Simulation summary

1. Mo₂SiSe₂S₄ in P2₁/c: r2SCAN+rVV10 net moment 0.00 μB/atom
2. GeVF₈ in Pmna: r2SCAN+U+rVV10 net moment 0.00 μB/atom
3. pyrargyrite silver thioantimonite: r2SCAN+rVV10 net moment 0.00 μB/atom
4. SnP in I4/mmm: r²SCAN net moment 0.00 μB/atom
5. LaCu₂O₄ in Ima2: r2SCAN+U net moment 0.00 μB/atom
6. Ca6MgPd2 in Immm: r²SCAN net moment 0.00 μB/atom
7. Li₁₂U₃WN₁₂ in Im-3m: r²SCAN net moment 0.00 μB/atom
8. MoTc4Si3 in Cmcm: r²SCAN net moment 0.00 μB/atom
9. Tl2Ba2Bi2Mg11F34 in P-1: r²SCAN net moment 0.00 μB/atom
10. BaCaTl6 in P4/mmm: r²SCAN net moment 0.00 μB/atom
11. Ag2HgSiS4 in I-4: r2SCAN+rVV10 net moment 0.00 μB/atom
12. Ag₃PSe₄ in I-42m: HSE net moment 0.00 μB/atom
13. 4H-gallium selenide: HSE06+D3 net moment 0.00 μB/atom
14. Nb₃As₂Te₂ in P-3m1: optB86b-vdW net moment 0.00 μB/atom
15. Gd₂Ge₂O₇ (gadolinium pyrogermanate) in P1: r²SCAN (remark: the magnetic order is undecided) net moment 0.00 μB/atom
16. Ta₂C (tantalum hemicarbide) in R-3m: r2SCAN+D4 net moment 0.00 μB/atom
17. Bi₃Po₂Te₂ in R-3m: r2SCAN+rVV10 net moment 0.00 μB/atom
18. RbNiGa4As2 in R-3m: r²SCAN net moment 0.00 μB/atom
19. TlCd₄O₅ in I4/m: GGA-PBEsol net moment 0.00 μB/atom
20. TiW₈Bi in P4/nmm: r²SCAN net moment 0.00 μB/atom
21. MgMnGe₂O₆ in R3: r2SCAN+U net moment 0.00 μB/atom
22. B1 indium arsenide: r²SCAN net moment 0.00 μB/atom
23. calcite-type vanadium borate in R-3c: r2SCAN+U net moment 0.40 μB/atom; vs experiment: saturation moment per atom 0.362 μB (single crystal, static magnetisation)
24. CuZnS2 in I-42d: r²SCAN net moment 0.00 μB/atom